| Crystal | Space group | System | Method | Result | measured |
|---|---|---|---|---|---|
| ScInN2 | Pmmn | -1% uniaxial strain along [001] | r²SCAN | a 3.263 Å; b-axis lattice constant 4.614 Å; c-axis lattice parameter 6.384 Å; density 6.489 g/cm^3; average nearest-neighbor distance 2.254 Å; min. Sc–1NN distance 2.220 Å | - |
| 3R-CuGaO2 | - | - | HSE | a 2.984 Å; c-axis lattice parameter 17.18 Å; density 6.216 g/cm^3; average nearest-neighbor distance 1.893 Å | a = 2.97, c = 17.17 Å (3-layer polytype, powder), density 6.034 g/cm³ (X-ray) |
| Ir1 Ni4 Zn5 | P4/mmm | - | r²SCAN | a 2.924 Å; c-axis lattice parameter 14.02 Å; density 10.45 g/cm^3; average nearest-neighbor distance 2.485 Å | - |
| Ga2Al2Te3S3 | Cm | - | rVV10 | a 20.31 Å; b-axis lattice constant 3.951 Å; c-axis lattice parameter 6.282 Å; density 4.432 g/cm^3; average nearest-neighbor distance 2.439 Å; angle between the a and c axes of the conventional cell 91.46 ° | - |